Formula; Symmetry; System; Method; Result; observed
SrAl2; Imma, No. 74; -; r²SCAN; "lattice constant a 4.805 Å; lattice constant b 7.929 Å; lattice constant c 7.905 Å; density 3.123 g/cm³; mean distance to the nearest neighbour 2.930 Å"; a = 4.801, b = 7.905, c = 7.974 Å (diffraction, on the paper's own axes), density 3.12 g/cm³ (orthorhombic)
MgAg2SiSe4; I-42m; -; HSE; "lattice constant a 5.781 Å; lattice constant c 12.15 Å; density 4.777 g/cm³; mean distance to the nearest neighbour 2.421 Å"; -
NaCdIrH6; F-43m, No. 216; at 2.5 GPa; HSE; "lattice constant a 6.867 Å; density 6.844 g/cm³; mean distance to the nearest neighbour 1.828 Å; shortest distance from Cd to its first shell of neighbours 2.429 Å; longest distance from Cd to its first shell of neighbours 2.429 Å; change in volume -3.815 %"; -
KBiO2; C2/c; +3% biaxial strain in the (010) plane; r²SCAN; "lattice constant a 8.090 Å; lattice constant b 7.737 Å; lattice constant c 6.146 Å; density 5.901 g/cm³; mean distance to the nearest neighbour 2.266 Å; shortest distance from Bi to its first shell of neighbours 2.089 Å"; KBiO2 (C2/c): a = 7.831, b = 7.909, c = 5.969 Å (single crystal, single-crystal diffraction, on the paper's own axes)
AlBAs2; P-4m2, No. 115; -; HSE; "lattice constant a 3.652 Å; lattice constant c 10.77 Å; density 4.340 g/cm³; mean distance to the nearest neighbour 2.241 Å; shortest distance from B to its first shell of neighbours 2.154 Å; longest distance from B to its first shell of neighbours 2.155 Å"; -
Zr2PdSb3; P-4m2, No. 115; +3% biaxial strain in the (001) plane; r²SCAN; "lattice constant a 4.073 Å; lattice constant c 8.429 Å; density 7.767 g/cm³; mean distance to the nearest neighbour 2.970 Å; shortest distance from Zr to its first shell of neighbours 3.005 Å; longest distance from Zr to its first shell of neighbours 3.083 Å"; -
Sr2Sc2O5; C2/m, No. 12; at 10 GPa; r²SCAN; "lattice constant a 11.23 Å; lattice constant b 4.014 Å; lattice constant c 6.338 Å; density 4.863 g/cm³; mean distance to the nearest neighbour 2.126 Å; shortest distance from Sr to its first shell of neighbours 2.398 Å"; -
CoAl2; Fm-3m, No. 225; -; r²SCAN; "lattice constant a 5.607 Å; density 4.253 g/cm³; mean distance to the nearest neighbour 2.428 Å; mean distance from Al to its 4 nearest neighbours 2.428 Å"; -
NaCl-type MgSe; -; -; r²SCAN; "lattice constant a 5.464 Å; density 4.204 g/cm³; mean distance to the nearest neighbour 2.732 Å; mean distance from Se to its 6 nearest neighbours 2.732 Å"; a = 5.462 Å (rock salt), density 4.21 g/cm³ (rock salt)
Sn2Ge5C; Cmm2; +1.6% biaxial strain in the (100) plane; r²SCAN; "lattice constant a 7.831 Å; lattice constant b 8.127 Å; lattice constant c 5.758 Å; density 5.551 g/cm³; mean distance to the nearest neighbour 2.313 Å; shortest distance from Ge to its first shell of neighbours 2.136 Å"; -
ordered Cu2ZrSe1.5S1.5; Cm, No. 8; -3% biaxial strain in the (001) plane; r²SCAN; "lattice constant a 18.49 Å; lattice constant b 3.697 Å; lattice constant c 6.875 Å; density 5.474 g/cm³; mean distance to the nearest neighbour 2.327 Å; shortest distance from S to its first shell of neighbours 2.246 Å"; -
ordered Ag2AuTa0.5Nb0.5S4; P-4m2, No. 115; -1% biaxial strain in the (001) plane; HSE; "lattice constant a 8.627 Å; lattice constant c 5.930 Å; density 5.101 g/cm³; mean distance to the nearest neighbour 2.404 Å; shortest distance from S to its first shell of neighbours 2.325 Å; longest distance from S to its first shell of neighbours 2.557 Å"; -
Ba2ZnAs2; Ibam, No. 72; -; HSE; "lattice constant a 6.926 Å; lattice constant b 13.49 Å; lattice constant c 6.587 Å; density 5.287 g/cm³; mean distance to the nearest neighbour 2.865 Å; mean distance from As to its 2 nearest neighbours 2.602 Å"; a = 6.878, b = 13.399, c = 6.541 Å (200 K, diffraction, on the paper's own axes)
ZrCuAl2; P4/mmm, No. 123; -; r²SCAN; "lattice constant a 4.046 Å; lattice constant c 3.962 Å; density 5.345 g/cm³; mean distance to the nearest neighbour 2.831 Å"; -
BaSrCa2P2O; I4mm, No. 107; -0.5% uniaxial strain along [001]; HSE; "lattice constant a 4.604 Å; lattice constant c 16.20 Å; density 3.704 g/cm³; mean distance to the nearest neighbour 2.663 Å; shortest distance from P to its first shell of neighbours 3.079 Å; longest distance from P to its first shell of neighbours 3.343 Å"; -
Ta2O5; Cmmm, No. 65; +3.6% biaxial strain in the (100) plane; HSE; "lattice constant a 3.743 Å; lattice constant b 13.49 Å; lattice constant c 3.988 Å; density 7.288 g/cm³; mean distance to the nearest neighbour 1.953 Å; shortest distance from O to its first shell of neighbours 1.916 Å"; unstrained Ta2O5 (rhombic): density 8.2 g/cm³
Ag5InF8; I-4; -; GGA-PBEsol; "lattice constant a 7.104 Å; lattice constant c 7.252 Å; density 7.315 g/cm³; mean distance to the nearest neighbour 2.273 Å"; -
W2TiSiC4; P3m1; +2% biaxial strain in the (0001) plane; r²SCAN; "lattice constant a 3.267 Å; lattice constant c 10.81 Å; density 8.174 g/cm³; mean distance to the nearest neighbour 1.963 Å; shortest distance from W to its first shell of neighbours 1.963 Å; longest distance from W to its first shell of neighbours 2.069 Å"; -
ordered Mg0.4Cd0.6S; R3m, No. 160; at 2 GPa; r²SCAN; "lattice constant a 4.054 Å; lattice constant c 49.62 Å; density 3.853 g/cm³; mean distance to the nearest neighbour 2.461 Å; shortest distance from Cd to its first shell of neighbours 2.507 Å; longest distance from Cd to its first shell of neighbours 2.521 Å"; -
alpha-B; R-3m; -0.75% uniaxial strain along [11-20]; r²SCAN; "lattice constant a 4.897 Å; lattice constant c 12.52 Å; density 2.497 g/cm³; mean distance to the nearest neighbour 1.718 Å; shortest distance from B to its first shell of neighbours 1.666 Å; longest distance from B to its first shell of neighbours 2.015 Å"; "B (β-rhombohedral, R-3m): density 2.34 g/cm³ (grown with N2, under 0.2 wt% N); unstrained B (α-rhombohedral, R-3m): a = 4.908, c = 12.567 Å"
moncheite (PtTe2); -; -; r²SCAN; "lattice constant a 4.046 Å; lattice constant c 5.517 Å; density 9.559 g/cm³; mean distance to the nearest neighbour 2.706 Å; shortest distance from Pt to its first shell of neighbours 2.706 Å; longest distance from Pt to its first shell of neighbours 2.706 Å"; a = 4.01, c = 5.2 Å (CdI2 type (C6)), density 10.16 g/cm³ (moncheite)
RaAuSeF; P4/nmm, No. 129; -1% biaxial strain in the (110) plane; HSE; "lattice constant a 4.476 Å; lattice constant c 9.335 Å; density 9.253 g/cm³; mean distance to the nearest neighbour 2.744 Å; shortest distance from Ra to its first shell of neighbours 2.728 Å; longest distance from Ra to its first shell of neighbours 2.728 Å"; -
Cu8Ge; I4/mmm, No. 139; -; r²SCAN; "lattice constant a 7.653 Å; lattice constant c 3.638 Å; density 9.056 g/cm³; mean distance to the nearest neighbour 2.533 Å; mean distance from Cu to its 12 nearest neighbours 2.557 Å"; -
Zn3Al; C2/m, No. 12; -2% biaxial strain in the (010) plane; r²SCAN; "lattice constant a 8.599 Å; lattice constant c 4.619 Å; mean distance to the nearest neighbour 2.579 Å; shortest distance from Zn to its first shell of neighbours 2.574 Å"; -
ordered Ge0.4Sn0.6; R3m, No. 160; +4.5% biaxial strain in the (0001) plane; r²SCAN; "lattice constant a 4.602 Å; lattice constant c 52.80 Å; density 5.159 g/cm³; mean distance to the nearest neighbour 2.687 Å; shortest distance from Sn to its first shell of neighbours 2.661 Å; longest distance from Sn to its first shell of neighbours 2.863 Å"; -
SrMoF6; P312, No. 149; +1.6% biaxial strain in the (11-20) plane; HSE; "lattice constant a 5.510 Å; lattice constant c 5.415 Å; density 3.531 g/cm³; mean distance to the nearest neighbour 2.010 Å; shortest distance from Sr to its first shell of neighbours 2.408 Å; longest distance from Sr to its first shell of neighbours 2.473 Å"; -
Sc2S3; C2/c, No. 15; -; r²SCAN; "lattice constant a 6.484 Å; lattice constant b 10.96 Å; lattice constant c 6.361 Å; density 2.907 g/cm³; mean distance to the nearest neighbour 2.541 Å; β of the conventional cell 109.9 °"; Sc2S3 (Fddd): density 2.897 g/cm³ (pycnometry)
CaPd2As2; I4/mmm, No. 139; -; r²SCAN; "lattice constant a 4.302 Å; lattice constant c 10.25 Å; density 7.051 g/cm³; mean distance to the nearest neighbour 2.651 Å"; a = 4.299, c = 10.102 Å
In5Sn; C2/m, No. 12; -; GGA-PBEsol; "lattice constant a 5.968 Å; lattice constant b 9.405 Å; lattice constant c 6.127 Å; density 7.439 g/cm³; mean distance to the nearest neighbour 3.128 Å; β of the conventional cell 115.9 °"; -
InGaZnO4; R3m, No. 160; -1% uniaxial strain along [0001]; r²SCAN; "lattice constant a 3.321 Å; lattice constant c 25.51 Å; density 6.418 g/cm³; mean distance to the nearest neighbour 1.977 Å; shortest distance from Ga to its first shell of neighbours 1.918 Å; longest distance from Ga to its first shell of neighbours 1.956 Å"; InGaZnO4 (amorphous): density 5.9 g/cm³ (film, X-ray reflectivity)
CsRbTe; P4/nmm, No. 129; +1.5% biaxial strain in the (001) plane; r²SCAN; "lattice constant a 6.279 Å; lattice constant c 8.652 Å; density 3.368 g/cm³; mean distance to the nearest neighbour 3.791 Å; shortest distance from Rb to its first shell of neighbours 3.744 Å; longest distance from Rb to its first shell of neighbours 3.744 Å"; -
ZrFe4Pd; F-43m, No. 216; -; r²SCAN; "lattice constant a 6.934 Å; density 8.388 g/cm³; mean distance to the nearest neighbour 2.592 Å"; -